r2SCAN gives Cu2AuZn5 (space group I4/mmm) a volume of 14 Å³ per atom.
PBEsol predicts that Sc4As3Sb (space group Cmmm) has a volume of 21 Å³ per atom.
rVV10 predicts that VTe2 (space group P-3m1) has a volume of 27 Å³ per atom. In the lab, VTe2 (C2/m) shows a volume of 24.47 Å³/atom (diffraction).
PET-OMAD-S (machine-learned potential) gives Be2PN3 (space group Cmc21) a volume of 8 Å³ per atom.
LDA predicts that Ca4BiS2I (space group I4/mmm) has a volume of 27 Å³ per atom.
optB88-vdW gives tetragonal GeP (space group I4mm) a volume of 19 Å³ per atom. As measured, GeP (C2/m) has a volume of 20.75 Å³/atom (90 K, diffraction).
rVV10 predicts that Sn3Se4Te2 (space group P-3m1) (-0.8% uniaxial strain along [11-20]) has a volume of 29 Å³ per atom.
r2SCAN predicts that HfTiNiSi3 (space group Amm2) has a volume of 15 Å³ per atom.
HSE06 gives Li2Rb2OBr2 (space group I4/mmm) a volume of 25 Å³ per atom.
PBEsol gives CaSrSe4 (space group P2/c) a volume of 27 Å³ per atom.
BLYP gives ZnAgPt2 (space group P4/mmm) a volume of 17 Å³ per atom.
r2SCAN predicts that SrGeP2 (space group I-42d) has a volume of 24 Å³ per atom.
PET-OMAD-S (machine-learned potential) predicts that TiSiC2 (space group P3m1) (under an applied pressure of 12 GPa) has a volume of 11 Å³ per atom.
PBEsol predicts that rhombohedral perovskite CuLaO3 has a volume of 11 Å³ per atom. Measurements on CuLaO3 (R-3c) find a volume of 11.54 Å³/atom (diffraction).
r2SCAN+rVV10 gives Cu5Ta (space group Cmmm) a volume of 13 Å³ per atom.
r2SCAN gives Au3Zr2Ag (space group P4/mmm) a volume of 19 Å³ per atom.
HSE06 predicts that WTiK2N4 (space group I-4) has a volume of 17 Å³ per atom.
r2SCAN gives CuGaBr4 (space group C2) a volume of 30 Å³ per atom.
PBEsol predicts that PbGe2Si5 (space group Cm) has a volume of 23 Å³ per atom.
SOGGA predicts that wurtzite CdO (uniaxially strained by -1% along [1-100]) has a volume of 16 Å³ per atom. Experiment gives unstrained CdO (Fm-3m) a volume of 12.95 Å³/atom (diffraction).
EAM (force field) predicts that D019 Co3W (biaxial ε∥ = -1%, (0001) plane) has a volume of 12 Å³ per atom. Measurements on unstrained Co3W (P63/mmc) find a volume of 11.69 Å³/atom (diffraction).
PBEsol gives MoW3 (space group P2/m) a volume of 16 Å³ per atom.
vdW-DF2 predicts that Zn3Mg3S2Te4 (space group Cm) has a volume of 30 Å³ per atom.
vdW-DF3-opt1 predicts that Al3PdTaTi (space group Amm2) has a volume of 16 Å³ per atom.
HSE06 predicts that La4Pt4Sb3As (space group Imm2) has a volume of 25 Å³ per atom.
MACE-MPA-0 (machine-learned potential) gives InScSe2 (space group P6_3/mmc) a volume of 26 Å³ per atom.
SOGGA gives SnAuPd4 (space group C2/m) (uniaxially strained by +1.5% along [001]) a volume of 16 Å³ per atom.
PET-MAD-S 1.6 (machine-learned potential) gives PbCdCu2S2Se2 (space group C2) a volume of 24 Å³ per atom.
r2SCAN gives Ga3InPSb2As (space group Pmm2) (uniaxially strained by -1% along [001]) a volume of 26 Å³ per atom.
PET-OMAD-S (machine-learned potential) predicts that NbTaSi (space group Fmmm) has a volume of 16 Å³ per atom.
PBEsol gives In2B2N2SbAs (space group Cm) a volume of 16 Å³ per atom.
HSE06 predicts that Sc3As2 (space group R-3m) has a volume of 22 Å³ per atom. When Sc3As2 (Pnma) is measured, the volume is 20.49 Å³/atom (diffraction).